crystal & space group & system & method & remark & result & observed \\
\hline
Br2 Cl2 Re1 & Immm, #71 & neutral bromine self-interstitial ($\mathrm{Br_{i}}$), 30-atom supercell & r2SCAN+D3(BJ) & - & total magnetic moment per cell 1 μ_B; largest local magnetic moment (spin contribution) 1.183 μ_B & - \\
Sc3Ir2Cu & Cmmm & neutral He interstitial, 24-atom cell & r2SCAN meta-GGA & - & DOS within ~0.4 eV of E$_F$ 0.437 states/eV per atom & - \\
MgAg2GeSe4 & I-4 & - & PET-OMat-S (machine-learned potential) & - & minimum optical phonon frequency ω$_{min}$ at the Γ point (imaginary modes negative) 25.22 cm-1 & - \\
Ca6 O1 Sn2 & Fm-3m, #225 & - & TASK & - & calculated largest gap near E$_F$ 1.030 eV; calculated energy gap between occupied and unoccupied states 1.030 eV & - \\
Ga1 Ru2 Sc4 Zn1(11-20) slab & R-3m, #166 & 11.4 Å thin film & r2SCAN+rVV10 & - & DOS within ~0.2 eV of E$_F$ 0.694 states/eV per atom & - \\
Au1 Ba2 P1(110) slab & Fm-3m, #225 & 8.3 Å thin film & DFT-LDA & - & IP 3.26 eV & - \\
ordered Hg$_{0.25}$Zn$_{0.75}$Te & Pm, #6 & neutral vacant zinc site ($\mathrm{Vac_{Zn}}$) (site 2 of 3), vs. pure elements, 32 atoms/cell & GAM & doubtful: it includes the strain energy of another functional's geometry & formation energy E$_f$ 1.53 eV & - \\
Al4 Mo2 Sc1(101) slab & I4/mmm, #139 & 16.5 Å thin film & r2SCAN meta-GGA & - & surface energy per unit area 1.89 J m-2 & - \\
Cs2 H1 Pb1 Sb1 & P2$_1$/m, #11 & - & r2SCAN+rVV10 & - & average volume per atom 38.8 Å³/atom & - \\
In1 Sn1 Te1 & R-3m, #166 & atomically thin sheet, 2L & HSE06+D3(BJ) & - & calculated E$_{gap}$ 0.72 eV & - \\
Br2 Ta1 Te2(010) slab & C2/m, #12 & 12.5 Å thin film & r2SCAN meta-GGA & - & DOS within ~0.2 eV of E$_F$ 0.362 states/eV per atom & - \\
Au1 Ni1 Sb1 Sn1(11-20) slab & P3m1, #156 & 8.2 Å thin film & HSE06 hybrid DFT & doubtful: it includes the strain energy of another functional's geometry & surface energy per unit area 0.86 J m-2 & - \\
Ba3 Nb2 S7 & I4/mmm, #139 & neutral vacant sulfur site ($\mathrm{Vac_{S}}$) (site 1 of 3), 24-atom supercell & HSE06 hybrid DFT & doubtful: the average over energy may be far from the value at the Fermi level itself, and can even change the other way & DOS within ~0.4 eV of E$_F$ 0.319 states/eV per atom & - \\
Nb1 O4 Ru1 & R-3m, #166 & neutral niobium on the ruthenium site ($\mathrm{Nb_{Ru}}$), 24-atom supercell & DFT (PBEsol) & - & DOS within ~0.4 eV of E$_F$ 0.732 states/eV per atom & - \\
As1 K1 Li2(010) slab & Pmmn, #59 & 9.9 Å thin film & PBEsol+D3(BJ) & - & electron affinity 2.15 eV & - \\
CsNa5Bi2 & P3m1 & (11-20) surface, 13.6 Å film & HSE06 hybrid DFT & - & calculated lowest direct bandgap 0.250 eV & - \\
C3 W2 Zr2(11-20) slab & R-3m, #166 & 6.3 Å thin film & DFT (PBEsol) & - & calculated E$_{gap}$ 0.00 eV & - \\
P1 Sc1 Se1 Zr1 & R3m, #160 & - & r2SCAN+D3(BJ) & - & DOS within ~0.4 eV of E$_F$ 0.312 states/eV per atom & - \\
Mo3SnS6Se2 & P3m1 & neutral S vacancy (site 6 of 6), 36-atom cell & SG4 & - & DOS within ~0.4 eV of E$_F$ 0.140 states/eV per atom & - \\
Ca2 Cu1 F8 & C2/m, #12 & - & HSE12 & - & magnetic moment per atom 0.09 μB per atom & - \\
ScMoB2 & Amm2 & (010) surface, 4.9 Å film & rev-vdW-DF2 & - & calculated E$_{gap}$ 0.00 eV & - \\
Nb1 S8 Se2 W4 & Cm, #8 & atomically thin sheet, 1L & SG4 & - & calculated E$_{gap}$ 0.00 eV & - \\
PbBrI & Pnma & (110) surface, 10.0 Å film & PBEsol+D3(BJ) & - & calculated E$_{gap}$ 2.49 eV & - \\
AuInSn & F-43m & - & MACE-MPA-0 (machine-learned potential) & - & average volume per atom 25.5 Å³/atom & - \\
Al8 Co1 Ir2 Ni1 Rh2 & Imm2, #44 & - & HSE06 hybrid DFT & - & calculated E$_{gap}$ 0.00 eV & - \\
Al2 Au1 Ti3(110) slab & P4/mmm, #123 & 4.0 Å thin film & r2SCAN+SOC & - & vacuum work function 4.09 eV & - \\
diamond (carbon) & - & - & PET-OMAD-S (machine-learned potential) & - & average volume per atom 5.6 Å³/atom & volume 5.67 Å³/atom (293 K, diffraction) \\
ordered Cd$_{0.6}$Hg$_{0.4}$Se$_{0.2}$S$_{0.8}$ & Imm2, #44 & - & r2SCAN meta-GGA & - & average volume per atom 26.4 Å³/atom & - \\
h-boron nitride & - & atomically thin sheet, 5L & HSE06 hybrid DFT & - & IP 6.59 eV & - \\
ordered In$_{0.5}$Al$_{0.5}$As$_{0.5}$Sb$_{0.5}$ & P-4m2, #115 & neutral antimony on the aluminum site ($\mathrm{Sb_{Al}}$), 32-atom supercell & r2SCAN+D4 & - & calculated energy gap between occupied and unoccupied states 0.000 eV & - \\
CaF2-type cobalt disilicide & - & - & HISS & - & DOS within ~0.4 eV of E$_F$ 0.247 states/eV per atom & - \\
K2 Nb1 O6 Sn1 & Fm-3m, #225 & neutral vacant niobium site ($\mathrm{Vac_{Nb}}$), 40-atom supercell & mBEEF & - & DOS within ~0.4 eV of E$_F$ 0.847 states/eV per atom & - \\